Within DFT-r2SCAN, Ti5NbN6 (P-3m1, #164) is found to have a volume of 9.7 Å³ per atom.

Sn2OF2 (C2/m, #12) was studied in rev-vdW-DF2, where its volume equals 18.7 Å³ per atom. As measured, Sn2OF2 (C2/m) has a volume of 18.87 Å³/atom (diffraction).

Within PBE+D3, gallium(III) antimonide is found to have a volume of 29.4 Å³ per atom.

NiO (R-3m) (+1.5% biaxial strain in the (0001) plane) was studied in PET-OMat-S (machine-learned potential), where its volume equals 9.6 Å³ per atom. Measurements on unstrained NiO (Fm-3m) find a volume of 9.08 Å³/atom (diffraction).

Within PET-OMAD-S (machine-learned potential), Al3B2As3Bi2 (R3m, #160) (at 4 GPa) is found to have a volume of 20.8 Å³ per atom.

double perovskite Cs2CuBiCl6 (at 4 GPa) was studied in DFT-PBEsol, where its volume equals 25.5 Å³ per atom.

Within DFT (LDA), cubic strontium difluoride (Fm-3m, #225) (-2% biaxial strain in the (110) plane) is found to have a volume of 14.9 Å³ per atom. When unstrained SrF2 (Fm-3m) is measured, the volume is 15.54 Å³/atom (diffraction).

Within DFT-PBEsol, L21 FeCo2Si (+1% biaxial strain in the (001) plane) is found to have a volume of 10.8 Å³ per atom.

greenockite (cadmium monosulfide) was studied in PET-OMAD-S (machine-learned potential), where its volume equals 24.8 Å³ per atom. In the lab, CdS (P63mc) shows a volume of 25.12 Å³/atom (diffraction).

LaLuAl2O6 (Pm, #6) was studied in DFT-PBEsol, where its volume equals 12.0 Å³ per atom.

MgSnSiO5 (Amm2, #38) (+0.8% uniaxial strain along [001]) was studied in DFT-PBE, where its volume equals 11.5 Å³ per atom.

lanthanum orthotantalate (P2/c, #13) was studied in DFT-r2SCAN, where its volume equals 13.8 Å³ per atom. Experiment gives LaTaO4 (Cmc21) a volume of 13.70 Å³/atom (diffraction).

CdHgSe2 (P3m1, #156) was studied in DFT (LDA), where its volume equals 27.3 Å³ per atom.

Within CHGNet 0.3.0 (machine-learned potential), AlCu (P-1) is found to have a volume of 14.0 Å³ per atom. In the lab, AlCu (C2/m) shows a volume of 14.03 Å³/atom (diffraction).

Within PET-OMat-S (machine-learned potential), Pb3Ge5 (P3m1, #156) is found to have a volume of 30.9 Å³ per atom.

CaB2SnO6 (R-3) was studied in PET-OMAD-S (machine-learned potential), where its volume equals 11.0 Å³ per atom. In experiments on it, the volume is 10.96 Å³/atom (diffraction).